Task: estimate the MACE-MPA-0 (machine-learned potential) result for NbMoCSi [P3m1].
Answer: lowest optical-branch frequency at the BZ center (negative for an imaginary mode) 119.0 cm-1

Q: What does GFN1-xTB (tight binding) give for ordered In0.5Ga0.5N [Pmc21] (under uniaxial strain of -0.75% in the [010] direction)?
A: The lowest optical-branch frequency at the BZ center (negative for an imaginary mode) is 68.87 cm-1.

As measured, CdSiO3 (orthorhombic) has a refractive index of 1.739 (at 589 nm, single value listed).
Task: estimate the PBEsol result for CdSiO3 [R32].
Answer: lowest optical-branch frequency at the BZ center (negative for an imaginary mode) 25.58 cm-1, average ε∞ 4.312, zero-frequency electronic refractive index (directional average) 2.077 and optical birefringence (extraordinary minus ordinary) -0.116

Q: What does PET-OMat-S (machine-learned potential) give for VHf2NbO8 [I-4]?
A: The lowest optical-branch frequency at the BZ center (negative for an imaginary mode) is -69.27 cm-1.

Task: estimate the MACE-MPA-0 (machine-learned potential) result for SnSeO4 [Pnma].
Answer: lowest optical-branch frequency at the BZ center (negative for an imaginary mode) 18.23 cm-1

Q: What does PET-OMAD-S (machine-learned potential) give for Sn4C3Ge [P-4m2]?
A: The lowest optical-branch frequency at the BZ center (negative for an imaginary mode) is 65.12 cm-1.

Q: What does PET-OMat-S (machine-learned potential) give for NiCdIn8 [C222]?
A: The lowest optical-branch frequency at the BZ center (negative for an imaginary mode) is 17.84 cm-1.

Task: estimate the SevenNet-0 (machine-learned potential) result for gamma′-AlPt3.
Answer: lowest optical-branch frequency at the BZ center (negative for an imaginary mode) 67.02 cm-1

Q: What does MACE-MPA-0 (machine-learned potential) give for Li3Co2NbO6 [C2/m]?
A: The lowest optical-branch frequency at the BZ center (negative for an imaginary mode) is -48.35 cm-1.

Task: estimate the SevenNet-0 (machine-learned potential) result for YAl2Si2 [P-3m1] (at 4 GPa).
Answer: lowest optical-branch frequency at the BZ center (negative for an imaginary mode) 127.1 cm-1

Q: What does PBEsol+D3 give for Te-I (under uniaxial strain of +0.8% in the [11-20] direction)?
A: The lowest optical-branch frequency at the BZ center (negative for an imaginary mode) is 76.80 cm-1.

Q: What does PET-OMat-S (machine-learned potential) give for Mn6Ni2CN [P4/mmm]?
A: The lowest optical-branch frequency at the BZ center (negative for an imaginary mode) is 99.60 cm-1.

Q: What does PET-MAD-S 1.6 (machine-learned potential) give for TiSi2C3 [P63mc]?
A: The lowest optical-branch frequency at the BZ center (negative for an imaginary mode) is 91.07 cm-1.

Q: What does PET-OMat-S (machine-learned potential) give for ScBi2FeO6 [R3] (-0.75% uniaxial strain along [0001]) (remark: not the ground state)?
A: The lowest optical-branch frequency at the BZ center (negative for an imaginary mode) is 82.72 cm-1.

Q: What does LDA give for Al2NP [P3m1] (+1% biaxial strain in the (0001) plane)?
A: The lowest optical-branch frequency at the BZ center (negative for an imaginary mode) is 149.0 cm-1.

Task: estimate the MACE-MPA-0 (machine-learned potential) result for Nb2Al3Co3 [P-4m2].
Answer: lowest optical-branch frequency at the BZ center (negative for an imaginary mode) 71.10 cm-1

Task: estimate the PBEsol result for wurtzite CdS (biaxially strained by +2% in the (10-10) plane, cell otherwise fixed).
Answer: lowest optical-branch frequency at the BZ center (negative for an imaginary mode) 47.50 cm-1

Task: estimate the PET-MAD-S 1.6 (machine-learned potential) result for Nb3CN2 [P-3m1].
Answer: lowest optical-branch frequency at the BZ center (negative for an imaginary mode) 98.25 cm-1

Task: estimate the r2SCAN result for GeSi2O6 [C2].
Answer: lowest optical-branch frequency at the BZ center (negative for an imaginary mode) 127.1 cm-1

Task: estimate the rigid-ion Morse (force field) result for MgSiO3 [R3c].
Answer: lowest optical-branch frequency at the BZ center (negative for an imaginary mode) 200.0 cm-1

Q: What does PET-OMat-S (machine-learned potential) give for Sn2GeSi5 [R3m]?
A: The lowest optical-branch frequency at the BZ center (negative for an imaginary mode) is 33.27 cm-1.

Q: What does PBEsol give for NaAuSe [P63/mmc]?
A: The lowest optical-branch frequency at the BZ center (negative for an imaginary mode) is 28.85 cm-1.

Task: estimate the PBEsol result for alpha-Ga2O3 [R-3c] (biaxially strained by +2% in the (0001) plane, cell otherwise fixed).
Answer: lowest optical-branch frequency at the BZ center (negative for an imaginary mode) 139.8 cm-1

Q: What does GFN1-xTB (tight binding) give for ordered AlP0.25As0.75 [Pmm2]?
A: The lowest optical-branch frequency at the BZ center (negative for an imaginary mode) is 58.07 cm-1.

Measurements on unstrained CsO3Cl (R3m) find a refractive index of 1.587 (powder, at 589 nm, in the basal plane, grain immersion in white light).
Q: What does PBE give for CsO3Cl [R3m] (+1.5% biaxial strain in the (11-20) plane, other dimensions held)?
A: The lowest optical-branch frequency at the BZ center (negative for an imaginary mode) is 49.82 cm-1, the average ε∞ is 2.332 and the zero-frequency electronic refractive index (directional average) is 1.527.

Task: estimate the SevenNet-l3i5 (machine-learned potential) result for PbSi3C3Sn [P3m1] (remark: doubtful: it relaxed to a cell whose proportions differ from the given one's by over 8%).
Answer: lowest optical-branch frequency at the BZ center (negative for an imaginary mode) 38.22 cm-1

Q: What does PBEsol give for wurtzite InN [P63mc]?
A: The lowest optical-branch frequency at the BZ center (negative for an imaginary mode) is 83.90 cm-1.

Experiment gives unstrained ZrO2 (phase not stated) an electronic permittivity of 4.8 (from refractive index squared) and a refractive index of 2.13.
Task: estimate the PBE result for rutile-type ZrO2 (ε_biax = +1.2% in the (100) plane).
Answer: lowest optical-branch frequency at the BZ center (negative for an imaginary mode) 111.3 cm-1, average ε∞ 5.123 and zero-frequency electronic refractive index (directional average) 2.263

Task: estimate the PBE result for ordered Mg0.5Zn0.5WO4 [P2] (biaxially strained by +3% in the (001) plane, cell otherwise fixed).
Answer: lowest optical-branch frequency at the BZ center (negative for an imaginary mode) 66.41 cm-1, average ε∞ 4.653 and zero-frequency electronic refractive index (directional average) 2.157

Task: estimate the LDA result for ordered Hf0.5Zr0.5S2 [P-4m2].
Answer: lowest optical-branch frequency at the BZ center (negative for an imaginary mode) -58.52 cm-1

Task: estimate the PBE result for ordered Cd0.25Zn0.75S [P3m1] (under uniaxial strain of +2.4% in the [0001] direction).
Answer: lowest optical-branch frequency at the BZ center (negative for an imaginary mode) 44.12 cm-1 and average ε∞ 6.030

Q: What does MACE-MPA-0 (machine-learned potential) give for MgFeO2 [P4/mmm]?
A: The lowest optical-branch frequency at the BZ center (negative for an imaginary mode) is -252.4 cm-1.